DFT results

The (101̄7) surface of Cu1 I1 O2 Ra2 (R3̄m) was studied in r²SCAN+rVV10, where its surface energy equals 0.47 J/m².
Within PBE bands corrected to HSE06 with PBE electron-phonon scattering, in an energy-diffusion equation, a layer of sphalerite-structure BN 30 micrometres thick containing 2 × 10¹⁵ dopants per cubic centimetre is found to have a field at which electrons ionise 10⁴ times per cm of 7.37 MV/cm.
Within HSE06, Cl6 Na1 Tl2 Y1 (I4/m) is found to have a calculated least direct gap of 5.18 eV.
Within r2SCAN, Al2 Si2 Tb1 (P3̄m1) (remark: 4f levels left out) is found to have a calculated band gap of 0.00 eV.
Within r²SCAN+rVV10, Cl6 In1 Tl1 (C2/m) is found to have a volume of 26.4 Å³ per atom.
Th2Ni2B3C2 (Cmcm) was studied in r2SCAN, where its magnetic moment equals 0.00 μB per atom.
Li2TiO3 (C2/m) was studied in r²SCAN+rVV10, where its magnetic moment equals 0.00 μB per atom.
Within r²SCAN+rVV10, I1 Sn1 Y1 (R3̄m) is found to have a density of 5.68 g/cm³, a cohesive energy of 4.12 eV/atom and a states at Fermi level of 0.303 per eV per atom.
Within r²SCAN+rVV10, the (110) surface of Cs2 Cu1 H1 S2 (C2/m) is found to have a surface energy of 0.26 J/m².
Be1 Te2 Zn1 (P4̄m2) was studied in r²SCAN+rVV10, where its formation energy equals -0.48 eV per atom.
Within r2SCAN, the (110) surface of Au1 Ba1 Sn1 (Imm2) is found to have a surface energy of 0.67 J/m².
Within r2SCAN, tetragonal bismuthyl chloride (P4/nmm) is found to have a density of 7.52 g/cm³, an energy above competing phases of -98 meV/atom and a cohesive energy of 3.56 eV/atom. When it is measured, the density is 7.72 g/cm³ (bismoclite).
Within HSE06, Ag5Ga5Te6S4 (P2) is found to have a calculated band gap of 1.40 eV.
Within r²SCAN+rVV10, Cd3 F2 S2 (P4₂/nmc) is found to have a volume of 19.9 Å³ per atom.
Within r²SCAN, ZnTe grown in a hydrogen ambient (10^−1 bar, 250 °C, anion share 0.23) with P at a doping level of 10^18.2 cm⁻³ and given a post-growth anneal at 250 °C is found to have a log10 of the holes per cm³ of 18.05 and a supersaturation of -0.153 eV.
Cl4 Cs1 K1 Tl2 (I4mm) was studied in r2SCAN, where its volume equals 31.0 Å³ per atom.
Ga1 Ge1 La1 O5 (Pbam) was studied in r2SCAN, where its formation energy equals -2.57 eV per atom.
full-Heusler Ru₂CrGe was studied in PBEsol, where its density equals 10.40 g/cm³ and its states at Fermi level equals 0.04 per eV per atom.
Within r2SCAN, BC2N (R3m) is found to have a volume of 5.8 Å³ per atom.
The (101) surface of Hf1 S1 Se1 (P2/m) was studied in r²SCAN+rVV10, where its surface energy equals 0.29 J/m².
Within r2SCAN, the (210) surface of WCoP (Pnma) (no spin) is found to have a work function of 4.62 eV.
Within vdW-DF-cx, GaTeCl (Pnnm) is found to have a formation energy of -0.74 eV per atom.
SnS with Na impurities at 10^20.3 cm⁻³, grown at 700 °C under conditions corresponding to 1 on a scale from anion-poor (0) to anion-rich (1) was studied in HSE (33% exact exchange), where its acceptor level equals 0.00140 eV.
Within r²SCAN+rVV10, the (0001) surface of Pd3Pb4 (P-3m1) is found to have a work function of 4.14 eV.
Within r2SCAN, the (101̄0) surface of Ba1 Li1 Rh4 (P6̄m2) is found to have a surface energy of 1.06 J/m².
K5 N3 O10 (Imm2) was studied in r2SCAN, where its density equals 2.51 g/cm³, its energy above competing phases equals 51 meV/atom and its cohesive energy equals 3.66 eV/atom.
Within r2SCAN, Li1 S2 Tm1 (R3̄m) is found to have a density of 5.07 g/cm³ and an energy above competing phases of -70 meV/atom.
Within HSE06, with the vacuum from r²SCAN+rVV10, the (110) surface of Al1 Be2 Cu1 Te4 (I4̄2m) is found to have an ionisation energy by HSE06 of 5.41 eV and an electron affinity by HSE06 at the most stable face of 3.15 eV.
dicobalt boride (I4/mcm) was studied in r2SCAN, where its volume equals 8.6 Å³ per atom. Experiment gives it a volume of 8.85 Å³/atom (diffraction).
Within PBE, rock-salt yttrium arsenide is found to have a density of 5.51 g/cm³, an energy above competing phases of -373 meV/atom, a cohesive energy of 5.15 eV/atom and a states at Fermi level of 0.11 per eV per atom. In experiments on YAs (Fm-3m), the density is 5.59 g/cm³ (298 K) and the cohesive energy is 1043 kJ/mol, or 5.405 eV per atom (heats of formation).
The (001) surface of P2 Rb1 Ru2 (I4/mmm) was studied in PBE, where its surface energy equals 0.32 J/m².
The (210) surface of CsCl-type ruthenium monosilicide was studied in r²SCAN+rVV10, where its work function equals 4.79 eV.